Simulation summary

compound, symmetry, system, functional, remark, result, lab value
trigonal Ag2NaKSe2, #164, -, DFT (PBEsol), without LO-TO splitting, highest phonon wavenumber at q = 0 (without LO–TO splitting) 171 cm^-1, -
NbW3Ti2C3, P3m1, -, PET-MAD-S 1.6 (machine-learned potential), -, softest optical mode frequency at q = 0 (negative if unstable) 41.90 cm^-1, -
orthorhombic ReLaSi2, #63, on the lattice of LaMnSi2, HSE06 hybrid DFT, -, density of electronic states g(E) within roughly 0.2 eV on either side of the Fermi level 0.356 states/eV per atom, -
r-BN, R3m, at 1.5 GPa, rev-vdW-DF2, doubtful: two programs disagree under rev-vdW-DF2, "κ_l,avg (300 K) 258.9 W/(m K); 300 K lattice thermal conductivity (LTC) transverse to the c axis 383.0 W/(m K); κ_L,c(300 K) 10.84 W/(m K); average lattice thermal conductivity of the isotopically pure crystal at 300 K 309.4 W/(m K)", "BN (P63/mmc) at ambient pressure: thermal conductivity = 420 W/(m K) (in the basal plane, 295 K, time-domain thermoreflectance); BN (hexagonal (α-BN), P63/mmc) at ambient pressure: thermal conductivity = 2.9 W/(m K) (along c); BN (zinc blende, F-43m) at ambient pressure: thermal conductivity = 7.4 W/(cm K) (300 K, highest experimentally achieved)"